Computed values

[r²SCAN] PbFCl-type cerium oxychloride: maximum spin magnetic moment on a single atom = 0.972 μB
[HISS] Sr2FeO3 (Immm), (001) surface, 12.4 Å film: magnetic moment = 0.67 μ_B/atom
[PBEsol] Ge3NaSi3 (Cmc21) (remark: doubtful: the cell and its end members may not have kept one structure): alloy formation enthalpy from the Cmcm parent compounds NaSi6 and NaGe6 = 20.75 meV per atom
[HSEsol] As2La2O2TiZn (P-4m2): DOS within ~0.4 eV of EF = 0.351 states/eV per atom
[r²SCAN] Bi3SSc6Te2 (C2/m): calculated Eg = 0.00 eV
[r²SCAN] In3Se8TiZr3 (R-3m), V_Zr×, 30-site supercell: DOS within ~0.4 eV of EF = 0.325 states/eV per atom
[HSE06] IrTi3 (Immm), V_Ti× (site 1 of 2), 36-site supercell: DOS within ~0.4 eV of EF = 0.731 states/eV per atom
[r²SCAN] alpha-tungsten diphosphide: a-axis length = 8.483 Å, unit-cell parameter b = 3.190 Å, cell length c = 7.474 Å, crystal density = 9.253 g/cc, avg. NN distance rNN = 2.386 Å, β (conventional cell) = 119.3 degrees [measured: a = 8.49, b = 3.162, c = 7.456 Å (alpha, monoclinic OsGe2-type, single crystal, single-crystal X-ray diffraction, on the paper's own axes), density 9.3 g/cm³ (α)]
[HSE03] TaGa2Al (I4/mmm), (100) surface, 7.6 Å film: WF = 4.33 eV
[r2SCAN+D3(BJ)-ATM] RbAu2PSe4 (I222), (001) surface, 13.1 Å film: VBM depth below vacuum = 5.34 eV
[HSE06] Sr2CaPt6PdB2 (P-1): DOS within ~0.4 eV of EF = 0.175 states/eV per atom
[optB88-vdW] CrRh5 (P-62m), (10-10) facet, d_slab = 16.0 Å (remark: doubtful: it includes the strain energy of another functional's geometry): surface formation energy = 2.88 J m⁻²